Relaxed structures from a DFT study of interstitial Cu in NbO2 (I41/a)

They can include metastable forms and reference structures, such as a clean host or a free molecule. Learned potentials proposed many of the starting structures, and made any amorphous part.

A periodic cell (CuNb32O64, charge +1), relaxed in r2SCAN with forces of up to 0.19 eV/Å left:
97
Lattice="-6.8629 -6.8629 -2.9952 -6.8629 6.8629 -2.9952 0 0 -11.981" pbc="T T T"
O -12.033 0.121 -16.535
O -7.248 -5.172 -15.007
O -10.208 1.744 -14.954
Nb -8.768 4.812 -14.971
O -10.578 -1.741 -14.931
Nb -8.466 -1.673 -14.778
Cu -7.002 6.696 -14.333
Nb -8.557 1.889 -13.717
O -5.259 -3.641 -13.629
O -8.742 -3.31 -13.557
O -8.597 -0.099 -13.517
O -5.181 0.233 -13.472
O -12.076 0.318 -13.538
O -5.126 2.972 -13.515
Nb -5.532 -1.723 -13.378
Nb -4.974 4.87 -13.379
O -8.576 3.817 -13.261
Nb -8.599 -1.69 -12.235
O -3.117 1.63 -12.216
O -7.31 -5.166 -12.054
Nb -5.334 -5.174 -12.131
O -9.904 1.721 -12.117
O -6.502 5.183 -12.148
O -3.881 -1.904 -12.012
O -10.635 -1.749 -11.994
O -7.181 1.668 -11.981
Nb -5.132 1.63 -11.805
Nb -11.841 1.69 -11.773
O -6.598 -1.755 -11.731
Nb -8.434 5.17 -11.685
O -8.606 -3.072 -10.691
O -5.143 0.033 -10.558
O -5.247 3.253 -10.554
O -5.197 -3.825 -10.506
O -1.927 -0.407 -10.483
O -11.887 0.099 -10.479
Nb -8.624 1.558 -10.499
O -8.646 -0.414 -10.407
Nb -2.11 1.622 -10.436
O -8.577 3.556 -10.369
Nb -5.305 5.236 -10.391
Nb -8.538 -4.991 -10.207
Nb -5.115 -1.903 -10.21
Nb -5.036 1.646 -9.235
Nb -11.948 1.626 -9.142
Nb -8.412 5.171 -9.13
O -6.943 -5.143 -8.958
Nb -8.565 -1.974 -9.036
O -7.083 1.599 -9.046
O -3.588 -1.757 -8.892
O -6.613 -1.799 -8.827
O -10.013 1.639 -8.805
O -10.446 -1.847 -8.748
O -3.106 1.688 -8.742
O -6.471 5.171 -8.741
O -5.2 3.036 -7.673
Nb -8.517 -4.978 -7.616
Nb -8.468 1.87 -7.621
Nb -5.093 -1.571 -7.498
O -8.526 -0.287 -7.514
O -12.056 0.233 -7.454
O -8.595 3.783 -7.479
O -5.093 -3.615 -7.361
O -1.679 -0.105 -7.412
O -5.144 0.384 -7.416
O -8.509 -3.041 -7.205
Nb -5.099 4.978 -7.224
O -9.944 1.66 -6.058
O -7.125 -5.264 -5.96
Nb -8.595 -1.434 -6
Nb -5.237 1.924 -5.993
O -6.742 5.151 -5.989
O -10.594 -1.706 -5.935
O -3.618 -1.681 -5.943
O -6.571 -1.649 -5.919
Nb -11.844 1.65 -5.902
O -7.211 1.767 -5.943
O -3.26 1.871 -5.916
O -8.787 3.792 -4.761
Nb -8.478 -4.943 -4.553
Nb -5.058 -1.874 -4.624
O -5.115 0.303 -4.619
Nb -5.227 5.078 -4.597
O -5.181 -3.796 -4.507
O -8.569 -3.047 -4.485
O -8.648 -0.237 -4.451
O -1.761 -0.221 -4.531
Nb -8.634 1.865 -4.317
O -5.095 3.074 -4.252
O -6.491 -1.6 -3.17
Nb -5.046 1.47 -3.068
O -7.005 1.672 -3.074
O -3.879 -1.637 -3.031
Nb -1.858 -1.457 -3.017
O -3.048 1.644 -2.967
O -6.683 4.895 -3.038
O -1.786 -0.385 -1.446

A periodic cell (CuNb32O64, charge +3), relaxed in r2SCAN with forces of up to 0.23 eV/Å left:
97
Lattice="-6.8629 -6.8629 -2.9952 -6.8629 6.8629 -2.9952 0 0 -11.981" pbc="T T T"
O -12.125 0.126 -16.565
O -7.312 -5.202 -14.981
O -10.626 -1.68 -14.997
O -10.259 1.714 -14.963
O -7.079 1.911 -14.986
Nb -8.685 4.881 -14.897
Nb -8.588 -1.667 -14.827
Nb -8.67 1.906 -13.705
Nb -5.093 4.948 -13.715
O -5.346 -3.641 -13.579
O -8.653 -3.276 -13.497
Nb -12.097 -1.551 -13.543
Nb -5.55 -1.643 -13.507
O -8.65 -0.079 -13.504
O -5.298 0.357 -13.548
O -12.088 0.408 -13.403
O -5.086 3.016 -13.29
O -8.564 3.836 -13.225
Cu -3.526 -0.09 -12.825
Nb -5.336 -5.209 -12.223
Nb -8.451 -1.655 -12.232
O -7.244 1.711 -12.166
O -10.536 -1.646 -12.076
O -6.469 5.19 -12.147
O -7.31 -5.152 -11.987
O -3.843 -1.881 -12.049
O -3.113 1.683 -11.986
O -9.887 1.806 -11.879
O -6.507 -1.702 -11.787
Nb -5.321 1.708 -11.703
Nb -8.403 5.212 -11.663
O -5.186 -3.834 -10.659
O -8.648 -2.989 -10.646
Nb -11.83 -1.862 -10.609
O -1.762 -0.387 -10.497
O -5.076 0.078 -10.458
O -11.908 0.29 -10.527
Nb -8.269 1.577 -10.476
O -8.516 -0.348 -10.442
Nb -1.949 1.59 -10.353
O -5.242 3.324 -10.389
O -8.438 3.609 -10.379
Nb -8.58 -4.937 -10.218
Nb -5.074 -1.898 -10.216
Nb -5.278 1.678 -9.164
Nb -4.967 -4.941 -8.996
O -6.673 -1.84 -8.96
O -10.605 -1.723 -8.994
Nb -11.847 1.491 -9.021
O -9.882 1.613 -8.95
Nb -8.476 5.202 -9.045
O -6.975 -4.98 -8.892
Nb -8.631 -1.938 -8.915
O -3.502 -1.716 -8.918
O -3.169 1.702 -8.867
O -6.521 5.228 -8.76
O -7.23 1.667 -8.73
Nb -8.564 -4.958 -7.616
Nb -5.09 -1.857 -7.623
O -8.566 -0.346 -7.453
O -12.048 0.236 -7.49
O -5.159 0.228 -7.542
O -5.133 3.072 -7.497
O -8.651 3.702 -7.469
O -1.635 -0.078 -7.388
Nb -8.685 1.68 -7.298
O -5.043 -3.796 -7.216
O -8.516 -3.011 -7.204
Nb -8.396 5.251 -6.172
O -10.4 -1.649 -6.055
Nb -5.221 1.487 -6.051
O -6.504 5.179 -6.061
O -7.074 -5.187 -5.972
O -6.485 -1.635 -6.002
O -3.685 -1.629 -5.975
O -10.138 1.67 -5.97
O -7.238 1.696 -5.94
O -3.268 1.707 -5.944
Nb -8.444 -1.534 -5.752
O -5.182 3.077 -4.771
O -8.721 3.881 -4.718
Nb -8.475 -5.09 -4.644
O -5.124 -3.807 -4.516
O -8.558 -3.125 -4.474
Nb -4.988 -1.859 -4.528
O -1.777 -0.149 -4.473
O -5.162 0.359 -4.47
O -8.594 -0.124 -4.395
Nb -8.701 1.927 -4.323
Nb -5.124 5.014 -4.321
O -6.577 -1.679 -3.268
Nb -5.133 1.982 -3.053
O -6.737 4.984 -3.082
O -3.852 -1.654 -3.013
Nb -5.308 -5.209 -2.899
O -3.135 1.79 -2.936
O -1.696 -0.329 -1.572

A periodic cell (CuNb32O64, charge -1), relaxed in r2SCAN with forces of up to 0.16 eV/Å left:
97
Lattice="-6.8629 -6.8629 -2.9952 -6.8629 6.8629 -2.9952 0 0 -11.981" pbc="T T T"
O -11.995 0.144 -16.462
O -10.633 -1.704 -15.024
O -7.024 1.683 -14.95
O -10.125 1.725 -14.919
O -6.707 5.052 -14.882
Nb -8.724 -1.657 -14.817
Nb -8.565 1.867 -13.656
Nb -5.138 4.997 -13.653
Nb -5.144 -1.654 -13.64
O -8.401 -3.208 -13.514
O -11.992 0.281 -13.491
O -5.096 0.326 -13.47
O -5.132 3.027 -13.496
O -8.502 -0.141 -13.418
O -8.569 3.784 -13.431
O -5.167 -3.605 -13.348
Nb -12.003 -1.685 -13.325
Nb -1.831 -1.753 -12.158
Nb -8.443 -1.697 -12.165
Nb -5.286 -5.208 -12.116
O -10.413 -1.722 -11.953
O -9.933 1.688 -12.046
Nb -5.261 1.662 -11.953
O -6.501 5.143 -12.022
O -7.216 -5.15 -11.895
O -3.777 -1.71 -11.938
O -6.472 -1.598 -11.916
O -7.225 1.702 -11.901
O -3.199 1.709 -11.907
Nb -11.872 1.654 -11.812
Nb -8.436 5.184 -11.83
O -5.115 3.221 -10.748
Nb -1.627 1.597 -10.601
O -5.143 -3.811 -10.452
O -8.538 -3.056 -10.537
O -1.648 -0.343 -10.547
O -8.691 3.671 -10.473
Nb -5.117 -1.901 -10.351
O -8.659 -0.375 -10.408
O -11.961 0.121 -10.436
O -5.114 0.337 -10.419
Nb -8.679 1.667 -10.362
Nb -8.586 -4.999 -10.277
Cu -6.883 -0.046 -9.485
O -3.576 -1.68 -9.105
O -3.037 1.88 -9.06
O -7.024 -5.174 -9.014
O -10.706 -1.826 -8.956
O -7.046 1.916 -9.037
Nb -4.96 1.988 -9.042
O -6.73 5.201 -8.97
O -6.679 -1.905 -8.902
O -10.165 1.727 -8.866
Nb -8.806 -1.86 -8.838
Nb -5.159 5.002 -7.715
Nb -5.066 -1.57 -7.613
O -8.559 -0.253 -7.562
O -1.786 -0.104 -7.601
O -5.087 0.408 -7.601
Nb -8.616 1.871 -7.628
O -5.057 -3.611 -7.53
O -12.046 0.326 -7.486
O -8.586 3.823 -7.544
Nb -12.084 -1.584 -7.357
O -8.64 -3.29 -7.306
O -5.151 3.059 -7.35
Nb -5.281 -5.164 -6.174
Nb -1.85 -1.619 -6.16
O -10.51 -1.746 -6.051
Nb -8.429 -1.705 -6.115
O -6.515 5.145 -6.069
O -7.231 -5.15 -5.965
O -6.483 -1.707 -6.049
O -7.253 1.633 -6.045
O -9.969 1.709 -6.032
O -3.293 1.709 -6.006
O -3.802 -1.686 -5.948
Nb -11.922 1.728 -5.813
Nb -5.311 1.672 -5.806
Nb -8.435 5.157 -5.841
O -8.644 -0.345 -4.557
Nb -1.72 1.61 -4.644
O -8.572 3.574 -4.598
O -5.178 -3.798 -4.536
O -8.57 -3.036 -4.475
O -5.173 0.124 -4.541
O -5.253 3.217 -4.516
O -1.767 -0.326 -4.443
Nb -8.588 -5.007 -4.337
Nb -5.15 -1.896 -4.316
Nb -8.593 1.601 -4.332
Nb -5.003 1.666 -3.184
O -7.015 -5.123 -3.131
O -3.61 -1.741 -3.039
O -6.686 -1.643 -3.032
O -3.088 1.694 -2.943
O -1.727 -0.187 -1.499

A periodic cell (CuNb32O64, atomic moments summing to 0.9 μB), relaxed in r2SCAN with forces of up to 0.12 eV/Å left:
97
Lattice="-6.8629 -6.8629 -2.9952 -6.8629 6.8629 -2.9952 0 0 -11.981" pbc="T T T"
O -12.007 0.144 -16.462
O -10.632 -1.687 -15.011
O -10.122 1.722 -14.92
O -7.026 1.699 -14.936
O -6.71 5.051 -14.883
Nb -8.725 -1.659 -14.816
Nb -5.145 -1.615 -13.637
Nb -8.572 1.884 -13.648
Nb -5.136 4.986 -13.641
O -8.435 -3.216 -13.494
O -11.996 0.303 -13.511
O -5.092 0.341 -13.458
O -5.119 3.033 -13.475
O -5.147 -3.599 -13.389
O -8.523 -0.135 -13.43
O -8.576 3.794 -13.424
Nb -12.011 -1.636 -13.319
Nb -8.434 -1.69 -12.174
Nb -1.837 -1.748 -12.164
Nb -5.286 -5.194 -12.145
O -10.434 -1.72 -11.96
O -9.944 1.68 -12.034
O -6.499 5.164 -12.023
O -7.212 -5.144 -11.912
O -3.773 -1.731 -11.937
O -6.472 -1.624 -11.917
O -7.236 1.702 -11.913
Nb -5.284 1.694 -11.894
O -3.208 1.718 -11.92
Nb -11.878 1.628 -11.805
Nb -8.429 5.189 -11.824
O -5.123 3.273 -10.703
O -8.558 -3.043 -10.554
Nb -1.629 1.59 -10.621
O -5.125 -3.839 -10.461
O -1.666 -0.341 -10.535
O -8.671 3.666 -10.491
O -8.658 -0.375 -10.418
O -11.954 0.113 -10.391
O -5.103 0.247 -10.428
Nb -8.576 -4.982 -10.285
Nb -5.112 -1.942 -10.344
Nb -8.691 1.673 -10.341
Cu -6.892 -0.047 -9.513
O -3.579 -1.695 -9.086
Nb -4.945 1.88 -9.115
O -7.02 -5.171 -9.028
O -7.045 1.904 -9.015
O -3.026 1.854 -9.044
O -6.676 -1.918 -8.918
O -10.697 -1.83 -8.945
O -10.161 1.724 -8.861
O -6.719 5.171 -8.945
Nb -8.807 -1.873 -8.843
Nb -5.156 4.997 -7.692
Nb -5.066 -1.593 -7.611
O -8.55 -0.26 -7.57
O -1.774 -0.103 -7.58
O -5.113 0.379 -7.602
Nb -8.609 1.889 -7.621
O -5.069 -3.631 -7.522
O -12.045 0.316 -7.503
O -8.599 3.825 -7.525
O -5.134 3.059 -7.413
O -8.614 -3.273 -7.284
Nb -12.081 -1.592 -7.33
Nb -5.295 -5.164 -6.16
Nb -1.85 -1.622 -6.162
Nb -8.426 -1.676 -6.114
O -6.517 5.145 -6.054
O -7.237 -5.163 -5.956
O -10.501 -1.741 -6.027
O -6.483 -1.717 -6.035
O -3.795 -1.694 -5.952
O -7.248 1.632 -6.041
O -9.962 1.689 -6.032
O -3.287 1.702 -6.021
Nb -8.434 5.178 -5.851
Nb -11.906 1.717 -5.818
Nb -5.304 1.681 -5.834
Nb -1.72 1.633 -4.652
O -5.245 3.225 -4.551
O -8.588 3.587 -4.619
O -5.167 -3.791 -4.533
O -8.58 -3.034 -4.49
O -8.633 -0.332 -4.544
O -1.751 -0.31 -4.464
O -5.174 0.143 -4.549
Nb -8.595 -4.989 -4.338
Nb -5.149 -1.886 -4.312
Nb -8.589 1.619 -4.325
Nb -5.009 1.681 -3.184
O -7.018 -5.123 -3.128
O -6.688 -1.653 -3.036
O -3.612 -1.716 -3.036
O -3.097 1.694 -2.955
O -1.724 -0.176 -1.497

A periodic cell (CuNb32O64, charge +2, atomic moments summing to 0.9 μB), relaxed in r2SCAN with forces of up to 0.13 eV/Å left:
97
Lattice="-6.8629 -6.8629 -2.9952 -6.8629 6.8629 -2.9952 0 0 -11.981" pbc="T T T"
O -12.006 0.143 -16.449
O -10.644 -1.741 -15.014
O -10.114 1.729 -14.914
O -7.027 1.719 -14.931
O -6.709 5.05 -14.893
Nb -8.73 -1.676 -14.812
Nb -5.14 5.008 -13.654
Nb -5.145 -1.643 -13.647
Nb -8.572 1.912 -13.64
O -8.441 -3.225 -13.488
O -8.528 -0.126 -13.47
O -11.987 0.286 -13.527
O -5.1 0.346 -13.459
O -5.116 3.038 -13.452
O -5.137 -3.598 -13.385
O -8.587 3.82 -13.428
Nb -12.009 -1.637 -13.349
Nb -8.425 -1.672 -12.201
Nb -1.829 -1.73 -12.172
Nb -5.274 -5.192 -12.145
O -10.439 -1.756 -11.976
O -9.936 1.669 -12.044
Nb -5.289 1.671 -11.969
O -6.499 5.135 -12.014
O -7.196 -5.148 -11.884
O -3.77 -1.701 -11.946
O -6.462 -1.607 -11.926
O -7.223 1.704 -11.902
O -3.194 1.726 -11.883
Nb -11.874 1.602 -11.809
Nb -8.44 5.187 -11.809
O -8.54 -3.049 -10.634
Nb -1.597 1.584 -10.595
O -5.144 3.177 -10.603
O -1.642 -0.331 -10.544
O -8.672 3.625 -10.52
O -5.108 -3.833 -10.438
Nb -5.105 -1.943 -10.368
O -8.667 -0.388 -10.439
O -5.137 0.334 -10.436
O -11.96 0.126 -10.335
Nb -8.713 1.634 -10.339
Nb -8.56 -4.994 -10.246
Cu -6.909 -0.094 -9.495
O -3.581 -1.643 -9.108
O -6.992 -5.173 -8.997
O -7.075 1.839 -9.002
O -3.021 1.811 -9.021
Nb -4.909 1.877 -9.022
O -6.707 5.117 -8.966
Nb -8.794 -2.046 -8.932
O -10.675 -1.852 -8.949
O -6.672 -1.939 -8.928
O -10.15 1.694 -8.837
Nb -5.149 5.057 -7.697
Nb -5.062 -1.616 -7.619
O -8.57 -0.373 -7.592
O -5.138 0.371 -7.61
Nb -8.597 1.886 -7.594
O -5.039 -3.641 -7.542
O -1.755 -0.123 -7.51
O -12.062 0.325 -7.498
O -8.607 3.789 -7.515
O -5.187 3.08 -7.43
Nb -12.08 -1.589 -7.349
O -8.604 -3.166 -7.216
Nb -1.855 -1.661 -6.16
Nb -5.299 -5.145 -6.138
O -6.486 -1.714 -6.051
O -6.523 5.154 -6.071
O -7.232 -5.133 -5.956
O -10.507 -1.727 -6.045
O -3.804 -1.716 -5.957
Nb -8.426 -1.562 -6.037
O -7.26 1.584 -6.041
O -9.959 1.65 -6.021
O -3.323 1.702 -6.046
Nb -8.438 5.24 -5.883
Nb -11.909 1.714 -5.827
Nb -5.29 1.678 -5.831
O -8.597 3.628 -4.675
Nb -1.735 1.723 -4.644
O -5.262 3.226 -4.557
O -5.151 -3.791 -4.52
O -8.578 -3.011 -4.513
O -8.628 -0.304 -4.498
O -1.744 -0.264 -4.519
O -5.193 0.153 -4.532
Nb -8.607 -4.959 -4.332
Nb -5.154 -1.877 -4.323
Nb -8.584 1.701 -4.322
Nb -5.013 1.697 -3.19
O -7.023 -5.111 -3.135
O -3.616 -1.691 -3.055
O -6.69 -1.669 -3.039
O -3.102 1.723 -2.943
O -1.722 -0.145 -1.503

A periodic cell (CuNb32O64, charge +2, atomic moments summing to 0.9 μB), relaxed in r2SCAN with forces of up to 0.16 eV/Å left:
97
Lattice="-6.8629 -6.8629 -2.9952 -6.8629 6.8629 -2.9952 0 0 -11.981" pbc="T T T"
Nb -11.844 -1.802 -16.603
O -12.048 0.327 -16.51
Nb -8.494 5.212 -15.069
O -10.608 -1.594 -14.988
Nb -8.643 -1.325 -14.972
O -10.186 1.644 -15.001
O -7.164 -5.02 -14.925
Nb -12.146 1.492 -14.912
O -6.99 1.705 -14.831
O -6.559 5.182 -14.755
Nb -8.606 1.641 -13.663
Nb -8.631 -4.905 -13.551
Nb -5.124 -1.869 -13.646
O -8.573 -2.975 -13.474
O -5.083 0.23 -13.505
O -5.073 3.106 -13.472
O -8.653 3.716 -13.502
O -12.082 0.193 -13.443
O -5.217 -3.812 -13.234
O -8.544 -0.329 -13.246
Nb -8.409 5.202 -12.21
O -10.398 -1.758 -12.055
Nb -5.327 1.53 -12.068
O -9.986 1.707 -12.058
O -7.274 -5.186 -12.014
O -6.513 -1.692 -12.018
O -3.713 -1.701 -12.004
O -3.173 1.76 -11.982
O -6.519 5.139 -12.033
Nb -11.9 1.652 -11.851
O -7.233 1.729 -11.948
Nb -8.452 -1.671 -11.7
O -5.094 3.061 -10.766
O -8.744 3.824 -10.725
O -12.059 0.086 -10.567
O -5.193 -3.802 -10.512
O -8.586 -3.232 -10.463
Nb -4.991 -1.84 -10.537
O -1.808 -0.182 -10.477
O -5.137 0.327 -10.524
O -8.63 -0.196 -10.414
Nb -8.702 1.86 -10.325
Nb -5.119 4.987 -10.313
O -6.598 -1.689 -9.284
O -7.078 -5.245 -9.068
O -7.06 1.854 -9.051
Nb -5.105 1.925 -9.054
O -6.745 4.923 -9.069
O -10.645 -1.733 -8.997
O -3.878 -1.687 -9.011
O -3.124 1.78 -8.991
Nb -8.619 -1.742 -8.875
O -10.25 1.67 -8.901
Nb -8.694 4.759 -8.936
Nb -8.65 1.833 -7.688
Nb -5.109 4.93 -7.727
O -5.319 -3.644 -7.568
O -1.732 -0.413 -7.567
O -5.31 0.329 -7.574
O -8.616 -3.358 -7.526
Nb -5.598 -1.677 -7.536
Nb -12.118 -1.551 -7.524
O -8.623 -0.157 -7.532
O -12.126 0.383 -7.386
Nb -1.728 1.645 -7.357
O -5.123 2.984 -7.328
O -8.57 3.773 -7.237
Cu -3.547 -0.183 -6.811
Nb -8.472 -1.751 -6.278
Nb -5.303 -5.233 -6.239
O -6.485 5.161 -6.152
O -10.541 -1.704 -6.107
O -7.272 -5.206 -5.977
O -3.86 -1.932 -6.015
O -3.296 1.65 -6.003
O -7.29 1.674 -6.029
O -10.026 1.806 -5.938
O -6.535 -1.713 -5.809
Nb -5.41 1.7 -5.749
Nb -8.424 5.197 -5.706
O -5.279 -3.849 -4.664
O -8.633 -0.356 -4.724
O -1.735 -0.466 -4.562
Nb -1.721 1.491 -4.628
O -8.616 -2.968 -4.48
O -5.097 0.123 -4.478
Nb -8.616 -4.91 -4.434
O -5.232 3.267 -4.44
O -8.505 3.632 -4.424
Nb -8.573 1.605 -4.296
Nb -5.118 -1.911 -4.237
Nb -5.054 1.686 -3.156
Nb -5.065 -4.897 -2.982
O -3.528 -1.722 -2.971
O -6.701 -1.641 -2.976
O -3.069 1.711 -2.978
O -1.687 -0.09 -1.432

A periodic cell (CuNb32O64, charge +1), relaxed in r2SCAN with forces of up to 0.13 eV/Å left:
97
Lattice="-6.8629 -6.8629 -2.9952 -6.8629 6.8629 -2.9952 0 0 -11.981" pbc="T T T"
O -12.057 0.189 -16.573
O -10.666 -1.67 -15.002
O -10.192 1.673 -14.944
O -7.062 1.787 -14.94
O -7.073 -5.169 -14.81
Nb -8.722 -1.66 -14.793
Nb -5.148 4.974 -13.695
Nb -5.3 -1.682 -13.6
Nb -8.643 1.836 -13.631
O -5.261 -3.721 -13.476
O -8.647 -3.264 -13.518
O -5.279 0.328 -13.454
O -12.061 0.411 -13.481
Nb -12.053 -1.545 -13.369
O -8.624 -0.144 -13.375
O -8.584 3.777 -13.4
O -5.13 3.03 -13.276
Nb -5.328 -5.268 -12.244
O -3.826 -1.778 -12.068
Nb -1.861 -1.82 -12.072
Nb -8.468 -1.732 -12.147
O -6.494 5.205 -12.051
O -10.52 -1.706 -11.979
O -3.258 1.638 -12.028
O -7.238 1.693 -11.996
O -7.254 -5.187 -11.94
O -6.541 -1.74 -11.904
O -9.999 1.771 -11.931
Nb -8.438 5.162 -11.78
Nb -5.33 1.665 -11.746
O -5.191 -3.846 -10.736
Nb -11.99 -1.525 -10.629
Nb -1.792 1.556 -10.555
O -8.624 -3.083 -10.522
O -8.609 -0.351 -10.511
O -1.734 -0.384 -10.547
O -12.022 0.397 -10.501
O -5.2 3.253 -10.495
O -8.528 3.595 -10.515
O -5.149 0.147 -10.445
Nb -8.606 -4.998 -10.286
Nb -5.133 -1.903 -10.294
Nb -8.588 1.568 -10.307
O -6.728 -1.774 -9.052
Nb -5.051 1.714 -9.111
Nb -5.041 -4.804 -9.004
O -10.636 -1.728 -9.03
O -3.539 -1.71 -9.046
O -10.151 1.7 -9.033
O -7.044 -5.126 -8.939
O -7.069 1.71 -8.872
O -3.109 1.717 -8.915
O -6.689 5.164 -8.887
Nb -8.697 -1.724 -8.819
Nb -5.125 -1.874 -7.709
O -5.161 0.194 -7.591
Nb -8.651 1.84 -7.626
O -1.698 -0.159 -7.487
O -5.187 3.176 -7.519
O -8.571 -3.271 -7.4
O -8.605 -0.165 -7.438
O -12.01 0.146 -7.439
O -8.609 3.777 -7.434
O -5.203 -3.808 -7.278
Nb -5.327 1.66 -6.297
Nb -8.433 -1.695 -6.143
Nb -1.836 -1.718 -6.138
Nb -11.913 1.711 -6.118
O -7.251 -5.212 -5.971
O -6.475 -1.671 -5.988
O -3.785 -1.711 -5.985
O -7.224 1.663 -5.971
O -3.292 1.664 -5.96
O -6.468 5.159 -5.986
O -10.398 -1.731 -5.892
O -9.993 1.71 -5.931
Nb -5.322 -5.189 -5.757
Nb -8.361 5.11 -5.842
O -5.175 3.052 -4.779
Nb -1.745 1.592 -4.653
O -8.58 3.566 -4.624
O -5.188 -3.615 -4.498
O -8.549 -3.072 -4.468
O -8.576 -0.334 -4.514
O -5.162 0.448 -4.505
Nb -5.158 -1.52 -4.393
O -1.796 -0.365 -4.422
Nb -8.526 -4.95 -4.275
Nb -8.62 1.588 -4.312
Nb -5.08 4.978 -4.297
O -6.724 -1.687 -3.156
Nb -5.118 2.102 -3.053
O -6.729 5.026 -3.069
O -3.678 -1.79 -2.969
O -3.124 1.843 -2.96
Cu -3.472 0.05 -2.243
O -1.657 -0.212 -1.445
